silicon dioxide (SiO2) [C2], biaxially strained by +2% in the (001) plane, cell otherwise fixed / HSE06@PBE / calculated smallest direct gap: 7.279 eV [lab value: unstrained SiO2 (P42/mnm): optical gap 8.75 eV (single crystal, 290 K, optical absorption threshold)]
GeSi5C6 [P31m], (10-10) plane strained biaxially by +1% / GW (G0W0 from PBE) / calculated smallest direct gap: 3.088 eV